DFT results

When ordered Mg0.5Zn0.5O (space group Pmn21) (+3% uniaxial strain along [001]) is calculated with MACE-MPA-0 (machine-learned potential), the volume is 12.4 Å³ per atom. We ran DFT (PBE) on Lu3CuS3Te2 (space group P-62m) (-1.5% biaxial strain in the (10-10) plane) and found that its volume is 36.0 Å³ per atom. We ran MACE-MPA-0 (machine-learned potential) on HfZrTi2O8 (space group Imm2) (+1.6% biaxial strain in the (001) plane) and found that its volume is 12.1 Å³ per atom. We ran DFT (PBEsol) on CaAl2SnO6 (space group R32) and found that its volume is 10.1 Å³ per atom. We ran PET-OMAD-S (machine-learned potential) on Cd4S3Se (space group C2/m) and found that its volume is 20.4 Å³ per atom. We ran DFT (PBEsol) on Al2NP (space group Pmc21) and found that its volume is 14.7 Å³ per atom. When ordered Hf0.5Ti0.5O2 (space group I-4m2) (-1% biaxial strain in the (100) plane) is calculated with SevenNet-0 (machine-learned potential), the volume is 12.9 Å³ per atom. We ran DFT (PBEsol) on Nb2Mo5 (space group Fmmm) (-1% uniaxial strain along [100]) and found that its volume is 15.8 Å³ per atom. We ran PBE+D3(BJ) on Cs3SbAsI9 (space group P3m1) and found that its volume is 43.4 Å³ per atom. When ordered MgSe0.75Te0.25 (space group Cm) is calculated with DFT (PBEsol), the volume is 27.8 Å³ per atom. Measurements on TaS2 (P63/mmc) find a volume of 19.18 Å³/atom (diffraction). When 2H-TaS2 (space group P63/mmc) is calculated with DFT-LDA, the volume is 17.7 Å³ per atom. We ran DFT (PBE) on B20 CoSi (space group P213) (at 4 GPa) and found that its volume is 10.7 Å³ per atom. In the lab, SiI4 (Pa-3) shows a volume of 42.98 Å³/atom (diffraction). We ran r²SCAN+D3(BJ) on SiI4 (space group P-43m) (remark: doubtful) and found that its volume is 45.3 Å³ per atom. We ran AM05 on ordered Cd0.5Zn0.5S (space group P3m1) and found that its volume is 22.5 Å³ per atom. When ordered In0.5Al1.5O3 (space group R3) is calculated with MACE-MPA-0 (machine-learned potential), the volume is 9.7 Å³ per atom. We ran r2SCAN meta-GGA on AlMo (space group P3m1) and found that its volume is 15.6 Å³ per atom. We ran DFT (PBE) on InGaNAs (space group R3m) and found that its volume is 19.8 Å³ per atom. In experiments on Pt3In (Pm-3m), the volume is 15.86 Å³/atom (diffraction). We ran LAK on L12 Pt3In (space group Pm-3m) and found that its volume is 17.0 Å³ per atom. We ran PET-MAD-S 1.6 (machine-learned potential) on CuAlNBr (space group I212121) and found that its volume is 16.3 Å³ per atom. We ran SevenNet-0 (machine-learned potential) on La2GeSiO7 (space group Cm) and found that its volume is 15.6 Å³ per atom. We ran DFT (PBEsol) on Pb2NbTiO6 (space group R3m) and found that its volume is 12.6 Å³ per atom. We ran PET-OMAD-S (machine-learned potential) on GeSi7C8 (space group P3m1) and found that its volume is 10.5 Å³ per atom. When Al (Fm-3m) is measured, the volume is 16.60 Å³/atom (diffraction). When Al is calculated with AM05, the volume is 16.1 Å³ per atom. We ran r2SCAN meta-GGA on ScP2S4I (space group P4/mmm) (at 4.5 GPa) and found that its volume is 22.8 Å³ per atom.